compound, space group, functional, remark, formation energy [eV/atom], expt.
TiMo5Ge2, #115, TM, -, -0.37, -
MgCd3S2Te2, #6, vdW-DF3-opt1, doubtful: it includes the strain energy of another functional's geometry, -0.65, -
Mg2Cd2Zn2SO5, #5, r2SCAN, -, -1.66, -
CsRb3Cu2O4, #38, r2SCAN+rVV10, doubtful: it includes the strain energy of another functional's geometry, -1.14, -
BaPdAgGa, #160, r2SCAN, -, -0.49, -
HfTi2Au9, #164, MACE-MPA-0 (machine-learned potential), -, -0.16, -
Ga4AlP4Sb, #44, LDA, -, -0.36, -
In2Ga2As3Sb, #38, PET-OMat-S+D3(BJ) (machine-learned potential), -, -0.15, -
Na4Cd2S2TeSe, #8, PET-OMat-S (machine-learned potential), -, -0.88, -
SrZrAu2Zn2, #164, r2SCAN, -, -0.57, -
Cs2PdF3Cl, Amm2, r2SCAN+D3(BJ)-ATM, -, -2.22, -
CeLiGe, #194, rev-vdW-DF2, -, -0.54, -
SbGa3N3As, #156, SCAN+rVV10, -, 0.02, -
PdSn2, #58, r2SCAN, -, -0.31, "PdSn2 (I41/acd): formation enthalpy -150 kJ/mol, or -0.518 eV per atom (at 300 K, by direct drop calorimetry)"
Ti4GaSi, I422, r2SCAN, -, -0.54, -
I4BrCl, #1, PET-OMAD-S+D3(BJ) (machine-learned potential), -, -0.51, -
TiVMoCu, #216, MACE-MPA-0 (machine-learned potential), -, -0.01, -
Au5In, #187, optPBE-vdW, -, 0.02, -
AsSeI, #11, rVV10, -, -0.35, -
ordered Sc0.5Al0.5N, #25, r2SCAN, -, -1.70, -
LaRh2Pd4, I4/mmm, r2SCAN-L, -, -0.40, -
Na2Li2ZrO4, #12, LDA, -, -2.67, -
La6Sc2SO, #225, PBEsol, -, -0.92, -
In4GeBi2S, I-42m, SCAN, doubtful: it includes the strain energy of another functional's geometry, -0.16, -